Calculated properties

[r2SCAN meta-GGA] Be2Pt3La [P6/mmm, No. 191]: atomic volume = 16 A^3/atom
[r²SCAN+rVV10] beta-Li3PO4 [Pmn21]: atomic volume = 9 A^3/atom; vs experiment: volume = 9.72 Å³/atom (diffraction)
[r2SCAN meta-GGA] PbBi2O6 [P-31m]: atomic volume = 16 A^3/atom
[r²SCAN+rVV10] TlHf2 [P4/nmm, No. 129]: atomic volume = 23 A^3/atom
[r2SCAN meta-GGA] YBO3 [R-3c]: atomic volume = 12 A^3/atom; vs experiment: YBO3 (Cmcm): volume = 10.89 Å³/atom (diffraction)
[HSE06+D3] AlCuSiSe4 [P222, No. 16]: atomic volume = 22 A^3/atom
[r2SCAN meta-GGA] Be2ZnO3 [Cmc2_1, No. 36]: atomic volume = 8 A^3/atom
[r2SCAN meta-GGA] ThPt6B2 [P-6m2]: atomic volume = 17 A^3/atom
[r2SCAN meta-GGA] L21 CuNi2Sb: atomic volume = 13 A^3/atom
[r²SCAN+D4] Ir2ZrThSb2 [R3m, No. 160]: atomic volume = 23 A^3/atom
[r2SCAN meta-GGA] ReW3GeAs5 [Cm, No. 8]: atomic volume = 17 A^3/atom
[GGA-PBE] Ni3RbS3 [Fmmm, No. 69]: atomic volume = 21 A^3/atom
[r²SCAN+rVV10] LiMgPtSb [F-43m]: atomic volume = 17 A^3/atom
[r2SCAN meta-GGA] InAcGe [Imma, No. 74]: atomic volume = 29 A^3/atom
[r²SCAN+rVV10] YOBr [Pmmn, No. 59]: atomic volume = 24 A^3/atom
[r²SCAN+rVV10] Au4ThBa [P6/mmm, No. 191]: atomic volume = 26 A^3/atom
[vdW-DF3-opt2] As4XeKrO6 [P1]: atomic volume = 23 A^3/atom
[GGA-PBE] AlIr3La2 [R-3m, No. 166]: atomic volume = 19 A^3/atom
[r²SCAN+rVV10] PbScRa [I4/mmm, No. 139]: atomic volume = 36 A^3/atom
[r2SCAN meta-GGA] Ni3Ga4 [P4/mmm]: atomic volume = 13 A^3/atom; vs experiment: Ni3Ga4 (Ia-3d): volume = 13.27 Å³/atom (diffraction)
[r²SCAN+rVV10] NbOF3 [R32, No. 155]: atomic volume = 17 A^3/atom
[r²SCAN+rVV10] CdThAs2O8 [I-4m2, No. 119]: atomic volume = 14 A^3/atom
[r²SCAN+rVV10] LaH2 [P-3m1, No. 164]: atomic volume = 16 A^3/atom; vs experiment: LaH2 (Fm-3m): volume = 15.09 Å³/atom (diffraction)
[r2SCAN meta-GGA] Cu2BaTe2 [Pnma, No. 62]: atomic volume = 26 A^3/atom
[GGA-PBE] CdTe: atomic volume = 36 A^3/atom; vs experiment: volume = 34.01 Å³/atom (diffraction)
[r²SCAN+D4] PtSeS [P6_3mc, No. 186]: atomic volume = 21 A^3/atom
[r2SCAN meta-GGA] PbFCl-type CaHCl [P4/nmm, No. 129]: atomic volume = 17 A^3/atom; vs experiment: volume = 16.96 Å³/atom (diffraction)
[r²SCAN+rVV10] LaNCl [C2/m, No. 12]: atomic volume = 22 A^3/atom
[GGA-PBE] CsNi2P2 [I4/mmm]: atomic volume = 21 A^3/atom
[r²SCAN+rVV10] demicheleite-(Cl) (BiSCl): atomic volume = 26 A^3/atom; vs experiment: volume = 25.33 Å³/atom (diffraction)
[GGA-PBEsol] Ca2SmRh2 [C2/m]: atomic volume = 24 A^3/atom
[r²SCAN+rVV10] AlCuGeTe4 [I-4, No. 82]: atomic volume = 30 A^3/atom